hexagonal Ti3P2Se (space group P63/mmc)
functional: r2SCAN
V/N: 16.2 Å³ per atom

hexagonal SiC (space group P63)
functional: HSE06
V/N: 10.7 Å³ per atom
expt.: SiC (R3m): volume 10.36 Å³/atom (diffraction)

tetragonal SnInAgSe4 (space group I-4)
functional: r²SCAN+rVV10
V/N: 28.4 Å³ per atom

orthorhombic In2PdEu (space group Cmcm)
functional: r2SCAN
V/N: 23.6 Å³ per atom